1. Y2ScAlO6 [P-6m2], neutral H interstitial, 30-atom cell: DFT-PBEsol M_tot per cell 1 Bohr magnetons
2. monoclinic Al₄Ga₂NP₂As₃ [No. 8]: PET-MAD-S 1.6 (machine-learned potential) formation energy per atom -0.54 eV atom⁻¹
3. monoclinic BaSe₂ (barium diselenide) [No. 15], (010) facet, film thickness 4.8 Å: DFT-r2SCAN ionization potential (IP) 5.47 eV
4. ZnO [P42/mnm]: DFT-PBE a 5.623 angstrom, c lattice constant 3.287 angstrom, calculated density 5.202 g/cm³, mean distance to the closest neighbouring atom 1.971 angstrom, mean bond length at the O site for 4-fold coordination 2.006 angstrom; vs experimental value: ZnO (P63mc): density = 5.6 g/cm³ (pigment)
5. rock-salt yttrium(III) nitride, (001) facet, film thickness 7.4 Å: DFT (LDA) EA 3.26 eV
6. α-germanium(II) selenide, nanosheet, number of layers: 3: DFT (LDA) ionization potential (IP) 4.45 eV; vs experimental value: GeSe (orthorhombic (GeS-type, Pnma)): ionisation energy = 5.47 eV (photoemission)
7. TaNbV2O10 [Pm]: DFT-PBE average electron effective mass 1.32 mₑ
8. monoclinic Cd₄SSeTe₂ [No. 6]: HSE06@PBE calculated widest gap in the density of states around E_F 0.838 eV, calculated occupied-unoccupied gap 0.838 eV